DFT results

With HSE06, we obtain for copper metavanadate (space group No. 2) (remark: the magnetic order is undecided) a magnetic moment per atom of 0.11 μB per atom.

With r²SCAN, we obtain for B2 YIr (space group No. 221) a ΔE_f of -0.86 eV per atom. As measured, YIr (Pm-3m) has a formation enthalpy of -132 kJ/mol, or -0.683 eV/atom (powder, direct synthesis calorimetry at 1473 K).